## tetragonal ferrous tantalate (FeTa2O6) (P42/mnm, No. 136)
AM05 results
magnetic moment: 0.4 μB per atom

## O3-NaCoO2 (R-3m), Cl substituting for O, 25% Cl
LDA+U results
remark: doubtful: the moment doesn't fit the electron count, so bands are partly filled on this k-mesh
net spin moment of the cell: 6.8 μB
largest spin moment on one atom: 3.067 μB

## β-HGaO2 (Pmn21), Ge substituting for Ga, 1 in 8
DFT (PBEsol) results
calculated widest gap near the Fermi level: 2.654 eV
calculated gap between filled and empty levels: 0.000 eV
expt.: HGaO2 (Pnma): band gap 4.9 eV (nanostructure, UV-vis absorption)

## monoclinic WSSe (Cm, No. 8)
DFT-LDA results
hole mass (harmonic mean over directions): 0.713 m_e

## wurtzite CdTe (P63mc), Mn substituting for Cd, under +1.6% of biaxial strain in the (0001) plane, 25% Mn
DFT-LDA results
net spin moment of the cell: 5 μB
largest spin moment on one atom: 4.106 μB

## CuPt-ordered Ga0.5Al0.5As(11-20) surface (R3m, No. 160), 8.1 Å film
PBE+D3(BJ) results
calculated smallest direct gap: 1.614 eV

## GeSi3O8 (Immm), Ag substituting for Si (site 1 of 2), 1 in 9
DFT (PBEsol) results
lattice constant a: 5.556 Å
lattice constant b: 6.044 Å
lattice constant c: 6.111 Å
mean distance from the doped site to its 6 nearest neighbours: 1.994 Å
change in volume per atom: 3.702 %

## rhombohedral AlBi3O6 (R3, No. 146), Ge replacing Bi (site 3 of 3), 1 in 9
DFT (PBE) results
net spin moment of the cell: 1 μB
largest spin moment on one atom: 0.277 μB

## monoclinic AlGaIn2P4 (Pm, No. 6)
GW (G0W0@PBE) results
calculated band gap: 1.7 eV
expt.: Al0.25Ga0.25In0.5P (alloy, F-43m): band gap 2.25 eV (disordered alloy, at direct-indirect crossover composition)

## trigonal Si2CGe(11-20) surface (P3m1, No. 156), 5.1 Å film
DFT (PBE) results
density of states within about 0.2 eV of the Fermi level: 0.449 states/eV per atom

## Cd3MgSn4O8, 2D form
DFT (PBEsol) results
mean distance to the nearest neighbour: 2.114 Å
height between the outermost atoms: 1.848 Å
lattice constant a: 8.074 Å
mean distance from Cd to its 4 nearest neighbours: 2.165 Å
mean distance from Mg to its 4 nearest neighbours: 1.982 Å

## monoclinic PtSnS2Se2 (C2/m, No. 12)
PET-MAD-S 1.6+D3(BJ) (machine-learned potential) results
volume: 23 Å³ per atom

## monoclinic GaIn2Y2N5 (C2/m, No. 12)
HSEsol results
calculated band gap: 2.3 eV

## AlBN2, (11-20) film, about 7 Å thick, with P for the outermost N
HSE06@PBE results
calculated smallest direct gap: 2.999 eV

## orthorhombic Ge5Si(010) surface (Imm2, No. 44), 18.2 Å film, hydrogen-capped
HSE06@PBE results
electron affinity: 3.6 eV

## cubic BiNa3Se4 (I-43m, No. 217), neutral Se on the Bi site, 32-atom cell, from the pure elements
DFT-LDA results
formation energy: 0.8 eV

## hexagonal iron monogermanide
DFT (PBE) results
density of states within about 0.4 eV of the Fermi level: 0.823 states/eV per atom
spin polarisation near the Fermi level: -47.01 %
largest spin moment on one atom: 1.405 μB
expt.: ordered moment 1.7 μB (hexagonal, for Fe, neutron diffraction)

## tetragonal CuSr2O2Br2 (I4/mmm, No. 139)
optB88-vdW results
density of states within about 0.4 eV of the Fermi level: 0.145 states/eV per atom

## orthorhombic Ru5Si3(100) surface (Pbam, No. 55), 7.8 Å film
DFT-LDA results
surface energy: 2.9 J/m²

## sillimanite (Al2SiO5), neutral Si vacancy defect, 32-atom cell, from the pure elements
PET-OMat-S (machine-learned potential) results
formation energy: 14.6 eV

## NaGa4 (I4/mmm), (100) surface, 8.4 Å film
rev-vdW-DF2 results
remark: doubtful: it includes the strain energy of another functional's geometry
surface energy: 0.7 J/m²

## Al12Ta, (001) slab, about 8 Å thick, with In for the outermost Al
PW91 results
work function: 3.9 eV

## rhombohedral FeCo(11-20) surface (R-3m, No. 166), 7.5 Å film
PET-OMat-S (machine-learned potential) results
surface energy: 2.4 J/m²

## γ-tungstic oxide, neutral O vacancy defect (site 2 of 6), 32-atom cell
r2SCAN meta-GGA results
largest shift of a host atom: 0.402 Å

## FeCoAs2 (Pmn21), (100) surface, 10.2 Å film
DFT (PBEsol) results
remark: doubtful
work function: 4.9 eV

## trigonal ordered MgS0.875Se0.125 (P3m1, No. 156), neutral Mg vacancy defect (site 8 of 8), 48-atom cell
DFT (PBEsol) results
mean outward shift of the defect site's first shell of neighbours: 0.052 Å
largest shift of a host atom: 0.087 Å

## Bi2Se3 (Pnma), (100) surface, 5.8 Å film
DFT (PBEsol) results
ionization energy: 5.5 eV

## Lu2Pd2In (P4/mbm), (100) surface, 3.8 Å film
DFT (PBEsol) results
work function: 3.3 eV

## tetragonal barium hydride chloride (BaHCl) (P4/nmm, No. 129), (100) slab, 8.8 Å film
PBE+D3 results
electron affinity: 1.3 eV

## monoclinic Ni3PdSi4(010) surface (P21/m, No. 11), 3.4 Å film
DFT (PBE) results
work function: 4.5 eV

## Ta2HfNbCo6Ga2 (P3m1)
r2SCAN meta-GGA results
remark: doubtful: it includes the strain energy of another functional's geometry
formation energy: -0.2 eV per atom

## orthorhombic Co2ReWP2(100) surface (Pmn21, No. 31), 5.7 Å film
DFT (PBE) results
surface energy: 2.3 J/m²